Formula & Symmetry & Case & Method & Remark & Result & experiment \\
\hline
TlVO$_{2}$ & P2$_{1}$2$_{1}$2$_{1}$, no. 19 & - & r²SCAN & - & maximum spin magnetic moment on a single atom 1.850 μ_B & - \\
ordered Ga$_{0.5}$Al$_{0.5}$Sb & P3m1, no. 156 & - & PBEsol+D3 & - & shear modulus (VRH average) 29.95 GPa; polycrystalline Young's modulus (Hill) 76.10 GPa; elastic stiffness c11 98.94 GPa; elastic stiffness c12 37.16 GPa; elastic stiffness c13 26.42 GPa & - \\
farringtonite Mg$_{3}$P$_{2}$O$_{8}$ & P2$_{1}$/c, no. 14 & - & PBE+D3(BJ) & - & enthalpy of formation -2.6 eV per atom & formation enthalpy = -3780 kJ/mol (powder, 298 K, tabulated thermochemical value) \\
TaNb3N4 & Pmm2 & - & GGA-PBE & - & enthalpy of formation -1.1 eV per atom & - \\
L21 ZnCo$_{2}$Ge & - & cell parameters taken from MnCo$_{2}$Ge & GGA-PBE & - & net magnetization 0.1 μB per atom & - \\
TiSnS$_{2}$Se$_{2}$ & - & nanosheet, in-plane strain: -0.5%, biaxial & DFT-LDA & - & work function Φ 6.0 eV & - \\
Sn$_{3}$N$_{4}$ & I$\bar{4}$3d, no. 220 & - & PBEsol+D3 & - & hole effective mass (harmonic mean over directions) 0.856 mₑ; shear modulus (VRH average) 30.74 GPa; polycrystalline Young's modulus (Hill) 81.49 GPa; elastic stiffness c11 93.18 GPa; elastic stiffness c12 70.21 GPa & Sn3N4 (γ, spinel, Fd-3m): shear modulus = 64 GPa (nanoindentation) \\
CaZn2As2 & P-3m1 & - & r2SCAN+D3(BJ) & - & volume per atom 20 Å3/atom & volume = 21.03 Å³/atom (diffraction) \\
wurtzite ZnO & P63mc & -1.5% biaxial strain in the (0001) plane & MACE-MPA-0 (machine-learned potential) & - & energy relative to the unstrained structure 3.831 meV atom⁻¹; mean in-plane normal stress in the tension-positive convention -3.342 GPa & - \\
C & - & sheet, +1% uniaxial strain in its plane, at right angles to a shortest lattice vector, other dimensions held & DFT-LDA & doubtful: so small a gap may close between the k-points & calculated VBM–CBM gap 0.0 eV & - \\
Ga$_{7}$CCl$_{12}$ & R$\bar{3}$, no. 148 & under an applied pressure of 8 GPa & GGA-PBE & - & change in cell volume -15.91 % & - \\
HfGeSiN$_{4}$ & Pm, no. 6 & - & GGA-PBEsol & - & mean distance d$_{avg}$ of the 4 nearest atoms from the Hf site 2.003 Å & - \\
InSbPAs & Pmm2 & - & GGA-PBE & doubtful: it relaxed to a cell whose proportions differ from the given one's by over 8% & volume per atom 25 Å3/atom & - \\
Al$_{2}$NP & P3m1, no. 156 & - & DFT-LDA & - & K$_{0}$ 122 GPa & - \\
ordered Si$_{0.5}$Ge$_{0.5}$ & Pmna, no. 53 & +1.5% shear deformation between [100] and [010] & PW91 & - & minimum optical phonon frequency ω$_{min}$ at the Γ point (imaginary modes negative) 72.03 cm-1 & - \\
MgZnSSe & P3m1, no. 156 & (0001) biaxial strain, ε = +3% & GGA-PBE & - & energy relative to the unstrained structure 11.90 meV atom⁻¹; mean in-plane normal stress in the tension-positive convention 2.678 GPa & - \\
TiMoS2Se2 & P3m1 & -1.5% uniaxial strain along [1-100], other dimensions held & GFN1-xTB (tight binding) & doubtful: it relaxed to a cell whose proportions differ from the given one's by over 8% & calculated VBM–CBM gap 0.1 eV & - \\
Zn$_{6}$GaAl$_{3}$O$_{12}$ & Cm, no. 8 & - & r²SCAN & doubtful: it includes the strain energy of another functional's geometry & enthalpy of formation -2.2 eV per atom & - \\
YAlO3 & R-3c & - & GGA-PBE & - & volume per atom 10 Å3/atom & YAlO3 (P63/mmc): volume = 12.34 Å³/atom (diffraction) \\
TaWMo2N4 & P3m1 & - & GGA-PBE & - & average DOS within approximately ±0.2 eV of the Fermi level 0.705 states/eV per atom & - \\
Sc3GaO6 & R3 & at 8 GPa & PBE0 & - & calculated lowest direct bandgap 7.351 eV & - \\
La$_{2}$Pb & P6$_{3}$/mmc, no. 194 & - & r²SCAN & without LO-TO splitting & top zone-centre optical mode 107 cm-1 & - \\
ordered Hf$_{0.5}$Ti$_{0.5}$O$_{2}$ & P$\bar{4}$m2, no. 115 & - & BLYP & - & calculated VBM–CBM gap 2.3 eV & Hf0.5Ti0.5O2 (orthorhombic, Pbcn): optical gap = 3.42 eV (nanostructure, nanocrystalline sputtered film, allowed indirect transition, optical transmission) \\
spinel ZnCo$_{2}$S$_{4}$ & - & +1% uniaxial strain parallel to [001] & GGA-PBEsol & - & volume per atom 15 Å3/atom & - \\
alpha-NaS & - & (0001) biaxial strain, ε = +1% & GGA-PBE & - & electron effective mass 0.38 mₑ & - \\
Pb4STe3 & Pm & - & GGA-PBE & - & enthalpy of formation -0.5 eV per atom & - \\
LaPt$_{2}$Ge$_{2}$ & I4/mmm, no. 139 & under an applied pressure of 8 GPa & PET-OMat-S (machine-learned potential) & - & volume per atom 19 Å3/atom & - \\
Li4Cl3Br & Cmmm & -3% uniaxial strain along [100] & GGA-PBE & - & minimum optical phonon frequency ω$_{min}$ at the Γ point (imaginary modes negative) 85.03 cm-1 & - \\
ordered Sn$_{0.5}$Si$_{0.5}$S$_{2}$ & I$\bar{4}$, no. 82 & - & PET-OMAD-S (machine-learned potential) & - & shear modulus (VRH average) 12.00 GPa; polycrystalline Young's modulus (Hill) 29.70 GPa; elastic stiffness c11 35.16 GPa; elastic stiffness c12 0.50 GPa; elastic stiffness c13 19.16 GPa; elastic stiffness c33 32.87 GPa & - \\
LaYS$_{3}$ & P3m1, no. 156 & - & GGA-PBE & - & electron effective mass 0.67 mₑ & - \\
NaSi2N3 & Cmc21 & - & GGA-PBEsol & without LO-TO splitting & top zone-centre optical mode 1101 cm-1 & - \\
fluorite-type SrF$_{2}$ & - & - & DFT-LDA & - & minimum optical phonon frequency ω$_{min}$ at the Γ point (imaginary modes negative) 237.0 cm-1; average electronic part of the relative permittivity 2.328; zero-frequency electronic refractive index (directional average) 1.526; birefringence Δn (n$_{e}$ − n$_{o}$) 0.000 & electronic permittivity = 2.07 (fluorite), refractive index = 1.438 (at 589 nm, 298 K) \\